{"compound": "SnGeO2", "space_group": "Pc", "system": "+0.5% isotropic strain within the (010) plane", "method": "r²SCAN+rVV10", "lattice constant a [Å]": 4.917, "lattice constant b [Å]": 5.443, "lattice constant c [Å]": 5.183, "density [g/cm³]": 5.348, "mean distance to the nearest neighbour [Å]": 1.962, "shortest distance from Ge to its first shell of neighbours [Å]": 1.887}
{"compound": "Zr6CoSe2", "space_group": "P-62m", "method": "SevenNet-l3i5 (machine-learned potential)", "elastic constant C44 [GPa]": 44.31, "Poisson's ratio (Hill average)": 0.343, "longitudinal speed of sound in a polycrystal [km/s]": 4.554, "transverse speed of sound in a polycrystal [km/s]": 2.226, "elastic Debye temperature [K]": 276.3}
{"compound": "Hf2ZrCo3", "space_group": "P4/mmm", "method": "DFT (r2SCAN)", "density of states within about 0.2 eV of the Fermi level [states/eV per atom]": 0.446, "spin polarisation near the Fermi level [%]": 59.95, "largest spin moment on one atom [μB]": 1.456}
{"compound": "Ba2NiPtRu2Ge4", "space_group": "P-4m2", "method": "TM", "density of states within about 0.2 eV of the Fermi level [states/eV per atom]": 0.339}
{"compound": "TaNb4MoC3", "space_group": "Cm", "method": "SevenNet-0 (machine-learned potential)", "formation energy [eV/atom]": -0.48}
{"compound": "Cu3P (tricopper phosphide)", "space_group": "Pm-3m", "experimental value": "Cu3P (P63cm): formation enthalpy = -36.2 kcal/mol (298 K)", "method": "DFT (r2SCAN)", "formation energy [eV/atom]": 0.26}
{"compound": "K4Na2AsBi", "space_group": "P-6m2", "method": "hybrid DFT (HSE06)", "electron effective mass [m_e]": 0.10}
{"compound": "AgNCO", "space_group": "R3m", "system": "same cell size and shape as NaNCO", "method": "DFT (PBEsol)", "mean distance to the nearest neighbour [Å]": 1.484, "mean distance from the Ag site to its 6 nearest neighbours [Å]": 2.473}
{"compound": "MgBeHg2Te4", "space_group": "P3m1", "method": "DFT (r2SCAN)", "hole mass (harmonic mean over directions) [m_e]": 0.181, "shear modulus (Hill average) [GPa]": 15.16, "Young's modulus (Hill average) [GPa]": 40.61, "elastic constant C11 [GPa]": 59.83, "elastic constant C12 [GPa]": 32.86}
{"compound": "La2Sb", "space_group": "I4/mmm", "experimental value": "volume = 32.32 Å³/atom (diffraction)", "method": "PET-OMat-S (machine-learned potential)", "volume [Å³/atom]": 32.9}
{"compound": "V2Re2Mo3", "space_group": "C2/m", "method": "LAK", "density of states within about 0.2 eV of the Fermi level [states/eV per atom]": 0.519}
{"compound": "Mg2ZnHgSSe3", "space_group": "Pm", "method": "WC", "theoretical smallest direct gap [eV]": 0.832}